Q: What does PBEsol give for CdHg3Ge2Si2P8 [C2]?
A: The E_f is 0.00 eV per atom.

Q: What does PET-MAD-S 1.6 (machine-learned potential) give for InCdGaF6 [P312]?
A: The K_0 is 36 GPa.

Q: What does rSCAN give for rock-salt PbTe [Fm-3m] (+3.6% shear strain between [110] and [001])?
A: The energy relative to the unstrained structure is 2.200 meV atom⁻¹ and the shear stress is 0.562 GPa.

Q: What does HSE06 give for NbCo [R-3m]?
A: The E_f is 0.14 eV per atom.

Task: estimate the LDA result for Ti6In2N [P-3m1] (under 4.5 GPa).
Answer: electronic DOS in a window of about ±0.2 eV centered on the Fermi energy 1.219 states/eV per atom

Task: estimate the PBEsol result for NaScS2 [R-3m] (-1.5% axial strain in the [11-20] direction).
Answer: energy relative to the unstrained structure 1.579 meV atom⁻¹ and uniaxial stress σ (positive in tension) -1.617 GPa

Q: What does HSE06 give for K2TeBrCl5 [I4mm]?
A: The calculated band gap is 3.13 eV.

Task: estimate the AM05 result for YbNiIn2 [Cmcm].
Answer: electronic DOS in a window of about ±0.2 eV centered on the Fermi energy 0.448 states/eV per atom

Task: estimate the MACE-MPA-0 (machine-learned potential) result for Ca2Ru2Zn [Immm].
Answer: E_f -0.07 eV per atom

Task: estimate the B3LYP result for AuIn2AsS2 [I-4m2].
Answer: calculated band gap 0.26 eV

When unstrained Cu2ZnGeSe4 (I-42m) is measured, the volume is 21.73 Å³/atom (diffraction).
Q: What does HSE06 give for stannite Cu2ZnGeSe4 (+2% biaxial strain parallel to (100))?
A: The mean atomic volume is 22.5 Å^3/atom.

Q: What does HSE06 give for Cs2Lu2Bi2S [I4/mmm]?
A: The calculated band gap is 0.00 eV.